BaSi [Cmcm, orthorhombic], (001) face, slab thickness = 16.4 Å by PET-OMat-S (machine-learned potential) -> surface energy γ 0.46 J m⁻²
KNaTe [Pnma, orthorhombic], (001) face, slab thickness = 18.8 Å by PET-OMat-S (machine-learned potential) -> surface energy γ 0.26 J m⁻²
Sb2S3 [Pnma, orthorhombic], nanosheet, 1-layer by PBE+D3(BJ) -> cleaving energy 0.58 J m⁻²
C2Si [P3m1], neutral C vacancy (site 1 of 4), under -1.2% of biaxial strain in the (0001) plane ({111} on the underlying cubic axes), 24-atom cell by DFT (PBE) -> average outward movement of the atoms coordinating the defect site 0.210 angstrom, maximum host-atom displacement 0.329 angstrom
HfMoN2 [P-6m2, hexagonal], N_i (q = 0) defect, 36-atom host supercell, chemical potentials taken from the elemental phases by SevenNet-l3i5 (machine-learned potential) -> ΔE_f 2.85 eV
Ga3Al2P4As [Imm2, orthorhombic], V_Ga (q = 0) defect (next to 1 As and 3 P), 30-atom supercell by rSCAN (remark: doubtful: the moment doesn't fit the electron count, so bands are partly filled on this k-mesh) -> total spin moment m_s of the cell 1.224 μ_B, maximum site-projected spin moment 0.194 μ_B
CdHgTe2 [Cm, monoclinic] by DFT (PBEsol) -> lattice parameter a 15.25 angstrom, b-axis length 4.601 angstrom, c 12.99 angstrom
NaNO2 [Imm2], (100) surface, 8.9 Å film by DFT (PBEsol) -> EA 3.17 eV
Mg5S4Se [I-4m2, tetragonal], P_S defect (site 2 of 2), 12.5% P-doped by DFT (r2SCAN) (remark: doubtful) -> total spin moment m_s of the cell 1 μ_B
dhcp Au, (0001) face, slab thickness = 16.8 Å by SCAN -> D(E) averaged from about 0.2 eV below to about 0.2 eV above E_F 0.296 states/eV per atom
Ba2ZrTiO6 [Cm, monoclinic] by DFT (PBEsol) -> lattice parameter a 8.104 angstrom, b-axis length 8.104 angstrom, c 4.168 angstrom
tungstenite (WS2) [P63/mmc, hexagonal], nanosheet, thickness of 3 layers by rev-vdW-DF2 -> calculated electronic band gap 1.20 eV; vs experimental value: WS2 (P63/mmc): optical gap 2.01 eV (nanostructure, 1 layer, photoluminescence)
RuCu4Al10 [R-3m, rhombohedral] by DFT (PBE) -> D(E) averaged from about 0.4 eV below to about 0.4 eV above E_F 0.340 states/eV per atom
alpha-ZnP2 [P43212, tetragonal], (001) face, slab thickness = 13.8 Å by DFT (PBEsol) -> IP 5.03 eV
BN [P-6m2, hexagonal], nanosheet, thickness of 3 layers by optB88-vdW -> cleaving energy 0.56 J m⁻²
Cs2O [R-3m, rhombohedral], (11-20) face, slab thickness = 6.4 Å by DFT (LDA) -> EA 1.97 eV; vs experimental value: Cs2O (R-3m): electron affinity 0.6 eV (n-type)